{"compound": "GaN", "space_group": "R-3m", "system": "(11-20) surface, 7.9 Å film", "method": "DFT (PBEsol)", "nearest-neighbor distance averaged over all atoms [Å]": 1.683, "extent of the slab's atomic coordinates along the surface normal [Å]": 6.641, "shortest interatomic distance [Å]": 1.305}
{"compound": "TiTaGe2", "space_group": "Amm2", "system": "(010) surface, 6.0 Å film", "method": "PET-OMat-S (machine-learned potential)", "remark": "doubtful", "surface energy σ [J/m²]": 1.4}
{"compound": "Al2O3", "system": "(100) film, about 12 Å thick", "method": "DFT (PBE)", "CBM depth below vacuum [eV]": 2.6}
{"compound": "TiMoAl₄", "space_group": "C2/m", "method": "DFT (r2SCAN)", "volume per atom [Å³ per atom]": 15}
{"compound": "half-Heusler yttrium platinum antimonide", "method": "PET-OMAD-S (machine-learned potential)", "ΔHf [eV per atom]": -1.2}
{"compound": "TiNb₂CN₂", "space_group": "I4mm", "system": "O_N defect (next to 5 Nb and 1 Ti), 25% O doping", "method": "DFT (PBE)", "a [Å]": 3.118, "c-axis lattice parameter [Å]": 13.19, "mean dopant-site bond length (CN = 6) [Å]": 2.256, "lattice volume change on a per-atom basis [%]": 0.665}
{"compound": "MoSSe", "space_group": "P-3m1", "method": "HSE06@PBE", "calculated largest gap near EF [eV]": 1.089, "calculated occupied-unoccupied gap [eV]": 1.089, "measured": "MoSSe (P3m1): optical gap = 1.78 eV (film, 1 layer, 0 K, photoluminescence of the neutral exciton)"}
{"compound": "GeSiCSn", "space_group": "P3m1", "system": "(11-20) surface, 5.6 Å film", "method": "rev-vdW-DF2", "electronic density of states near the Fermi level (within about 0.2 eV) [states/eV per atom]": 0.371}